r2SCAN gives CdI2-type MnI<sub>2</sub> a formation enthalpy of -0.83 eV atom⁻¹. As measured, it has a formation enthalpy of -242.7 kJ/mol, or -0.8385 eV/atom (298 K).
revPBE predicts that gamma'-MoC in P6<sub>3</sub>/mmc has a single-crystal elastic constant C33 of 464 GPa, a single-crystal elastic constant C44 of 157 GPa and a single-crystal elastic constant C66 of 175 GPa.
r2SCAN+rVV10 gives NbF<sub>5</sub> in C2/m an E<sub>coh</sub> of 5.23 eV atom⁻¹.
evGW0 gives Rh2O3 in R-3c (on the r2SCAN structure) a calculated minimum direct band gap of 1.93 eV. In experiments on Rh2O3 (III, Pbca), the band gap is 1.2 eV.
revPBE+D3 predicts that double perovskite Ca<sub>3</sub>WO<sub>6</sub> has a volume per atom of 12.9 Å³/atom. Experiment gives Ca3WO6 (P21/c) a volume of 12.91 Å³/atom (diffraction).
r2SCAN gives MnPt in P4/mmm a formation enthalpy of -0.76 eV atom⁻¹.
rev-vdW-DF2 gives TbN in Fm-3m a volume per atom of 14.9 Å³/atom. Measurements on it find a volume of 15.01 Å³/atom (diffraction).
r2SCAN0 gives farringtonite (Mg<sub>3</sub>(PO<sub>4</sub>)<sub>2</sub>) a calculated minimum direct band gap of 8.35 eV.
PBE gives Bi<sub>3</sub>(TeO<sub>6</sub>)(BO<sub>3</sub>) in P6<sub>3</sub> a volume per atom of 14.6 Å³/atom. Experimentally, it has a volume of 13.97 Å³/atom (293 K, diffraction).
r2SCAN+D3 gives EuSe<sub>2</sub> in I4/mcm an a of 6.338 Å and a unit-cell parameter c of 7.623 Å. Experiment gives it a = 6.396, c = 7.859 Å (tetragonal, single crystal, 273 K, single-crystal X-ray diffraction).
PBE+D3 predicts that Ir<sub>2</sub>S<sub>3</sub> in Pbcn has a formation enthalpy of -0.46 eV atom⁻¹. When it is measured, the formation enthalpy is -240 kJ/mol (298 K, thermochemical tables).
diffusion Monte Carlo gives α-SnSe in Pnma (on the r2SCAN+rVV10 structure) an E<sub>coh</sub> of 3.44 eV atom⁻¹. Experimentally, it has a cohesive energy of 619 kJ/mol (heats of formation).
HSE06 predicts that chalcopyrite CuAlSe2 in I-42d has an a of 5.637 Å and a unit-cell parameter c of 11.043 Å. In experiments on CuAlSe2 (I-42d), a = 5.6 Å (chalcopyrite, 300 K).
vdW-DF2 predicts that LiSrAl3N4 in P-1 has a formation enthalpy of -1.35 eV atom⁻¹.
HSE06 gives monoclinic ZnAs<sub>2</sub> a calculated minimum direct band gap of 0.92 eV. As measured, it has a band gap of 1.05 eV (monoclinic, exciton optical spectroscopy).
AM05 predicts that BaIn<sub>2</sub>O<sub>4</sub> in P2<sub>1</sub>/c has an a of 10.425 Å, a unit-cell parameter b of 5.842 Å, a unit-cell parameter c of 14.452 Å and a β angle of 110.04 °.